Computed values

YHfFe2CGe2 (Cm), at 7.5 GPa / SG4 / volume 13.9 Å³/atom
SrHfP2O8 (P-3m1) / BEEF-vdW / volume 14.5 Å³/atom
BrCl₅K₂Te (I4mm, No. 107) / HSE / calculated smallest direct gap 3.425 eV
ordered ZrSiTe₀.₅Se₀.₂₅S₀.₂₅ (Ama2, No. 40) / GGA-PBEsol / energy of formation -1.05 eV/atom
MgPdGa (P21/c) / r²SCAN / mean distance from the Mg site to its 13 nearest neighbours 3.034 Å
CGe₃Si₂ (P3m1, No. 156), at 2 GPa / GGA-PBEsol / density of states within about 0.4 eV of the Fermi level 0.161 states/eV per atom
TaRuCo intermetallic (P6₃/mmc, No. 194) / r²SCAN-L / energy of formation -0.26 eV/atom
Hf₄Se₈Te₂W (P3m1, No. 156) / HSE / calculated band gap 0.00 eV
Ba2AuCuBi2 (P-6m2), at 6 GPa / PBEsol+D3 / volume 26.7 Å³/atom
HgSnS (Cmcm), at 1 GPa / LDA / density of states within about 0.2 eV of the Fermi level 0.122 states/eV per atom
scandium ruthenium telluride Sc₆RuTe₂ (P6̄2m, No. 189) / MS-PBEl (remark: doubtful: the cells may differ in a second way, such as a distortion that only some of them made, so their differences needn't come from the stated change) / density of states within about 0.2 eV of the Fermi level 0.999 states/eV per atom
As₄BeCdGe₂ (I4̄2m, No. 121) / PET-MAD-S 1.6 (machine-learned potential) (remark: without LO-TO splitting) / top optical phonon 507 cm-1
C₈H₄N₂S₂ (P2₁/c, No. 14), at 4 GPa / HSE06+D3(BJ) / mean electron mass 3.76 m_e
Mo₃MnIr₄ intermetallic (Cmmm, No. 65) / r²SCAN (remark: doubtful) / density 15.83 g/cm³ / mean distance to the nearest neighbour 2.728 Å / lattice constant a 7.672 Å / lattice constant b 7.782 Å / lattice constant c 3.907 Å / mean distance from the Mo site to its 12 nearest neighbours 2.742 Å
LaY3Ge2Mo2O16 (C2), +1.5% biaxial strain in the (010) plane / HSE / calculated smallest direct gap 3.728 eV
Hf₆Zn₄InPb intermetallic (I4/mmm, No. 139), (001) plane strained biaxially by +2% / GGA-PBEsol (remark: doubtful) / energy relative to the unstrained cell 5.668 meV/atom
Pd₂Al intermetallic (P6₃/mmc, No. 194) / MACE-MPA-0 (machine-learned potential) / volume 14.9 Å³/atom
cesium lead mercury chloride Cs₂PbHgCl₆ (Fm3̄m, No. 225) / HSE / mean electron mass 0.29 m_e
C₆H₈Br₄Hg₂N₂ (P1̄, No. 2) / HSE06+D3(BJ) / mean electron mass 1.28 m_e
Cd5Zn2Se7 (R3m), +1% biaxial strain in the (0001) plane / HSE / calculated smallest direct gap 1.590 eV / energy relative to the unstrained cell 1.244 meV/atom / mean in-plane stress, positive in tension 0.911 GPa
Cd6ZnS2Se5 (R3m), -3.6% biaxial strain in the (0001) plane, other dimensions held / r²SCAN / calculated smallest direct gap 1.150 eV
strontium niobium sulfide SrNbS₃ (Pm3̄m, No. 221) / LDA+SOC / volume 21.8 Å³/atom
KNaZnCdSbAs (P3m1) / PET-OMAD-S (machine-learned potential) / shear modulus (Hill average) 20.46 GPa / Young's modulus (Hill average) 49.76 GPa / elastic constant C11 92.12 GPa / elastic constant C12 31.29 GPa / elastic constant C13 8.55 GPa / elastic constant C33 30.08 GPa
C18H10Cl2O2S2 (P-1), at 1 GPa / HSE06+D3 / lattice constant a 3.799 Å / lattice constant b 8.667 Å / lattice constant c 11.11 Å / density 1.797 g/cm³ / mean distance to the nearest neighbour 1.263 Å / shortest distance from O to its first shell of neighbours 1.224 Å; vs measured: C18H10Cl2O2S2 (P-1): a = 3.861, b = 8.825, c = 11.232 Å (single crystal, 130 K, single-crystal X-ray diffraction, on the paper's own axes)
Mg₄Pt₃Hg intermetallic (P4/mmm, No. 123) / GGA-PBEsol / energy of formation -0.66 eV/atom
MgPb₅S₃Se₃ (P4/mmm, No. 123) / GGA-PBEsol (remark: doubtful: the gap is so narrow that the bands may be inverted) / mean electron mass 0.21 m_e
In₄Pd₆SnPb intermetallic (C2/m, No. 12) / r²SCAN / energy of formation -0.45 eV/atom
La₅Ag₄Sn intermetallic (P4/mmm, No. 123), +2.25% [110]/[001] shear strain / r²SCAN+SOC / density of states within about 0.2 eV of the Fermi level 0.894 states/eV per atom
Ba4SbTe2F (I4/mmm) / PET-MAD-S 1.6+D3(BJ) (machine-learned potential) / bulk modulus 28 GPa
MgZnSe2 (R3m) / r²SCAN / calculated band gap 2.24 eV
Nb₂Mn intermetallic (P3̄m1, No. 164) / r²SCAN / density 8.640 g/cm³ / mean distance to the nearest neighbour 2.668 Å / lattice constant a 4.434 Å / lattice constant c 5.435 Å / mean distance from the Mn site to its 8 nearest neighbours 2.709 Å
copper silicide CuSi (F4̄3m, No. 216) / HSE / density of states within about 0.2 eV of the Fermi level 0.511 states/eV per atom / mean Fermi velocity 10.72 10⁵ m/s